Calculated properties

| compound | space group | experiment | method | result |
|---|---|---|---|---|
| P-phase NbNaO<sub>3</sub> | No. 57 | a = 5.506, b = 5.566, c = 15.52 Å (diffraction, on the paper's own axes) | DFT (PBEsol) | a-axis lattice constant 5.497 angstrom; b 5.564 angstrom; lattice parameter c 15.473 angstrom |
| CuHg(SeO3)2 | P21/c | - | SCAN | spin moment of copper 0.70 μB |